## Ce4IrO9 in Fmmm
r²SCAN results
cell volume per atom: 13.3 A^3/atom

## Mg4Zn5Ga4Sn2O18F2 in I-4
r²SCAN results
cell volume per atom: 10.9 A^3/atom

## tetragonal RbGaAl2As2Te2 in #119
HSE06+D3 results
cell volume per atom: 27.1 A^3/atom

## trigonal PbO2 in #164
r²SCAN results
cell volume per atom: 15.2 A^3/atom
measured: PbO2 (P42/mnm): volume 13.87 Å³/atom (diffraction)

## trigonal Sc7As3Se in #156
r²SCAN results
cell volume per atom: 22.7 A^3/atom

## monoclinic Be2B5C5 in #11
r²SCAN results
cell volume per atom: 8.1 A^3/atom

## tetragonal YAgOTe in #129
r²SCAN results
cell volume per atom: 20.4 A^3/atom

## triclinic Ag15Sn7TcBSe8S16 in #1
r²SCAN+rVV10 results
cell volume per atom: 24.2 A^3/atom

## hexagonal Cd2Ti4N3 in #186
r²SCAN results
cell volume per atom: 12.7 A^3/atom

## trigonal ZnTiN2 in #156
r²SCAN+rVV10 results
cell volume per atom: 10.5 A^3/atom

## tetragonal Ir4Be3Zn2 in #139
r²SCAN results
cell volume per atom: 11.8 A^3/atom

## rhombohedral Na3Ga3Te2O12 in #167
r²SCAN results
cell volume per atom: 13.6 A^3/atom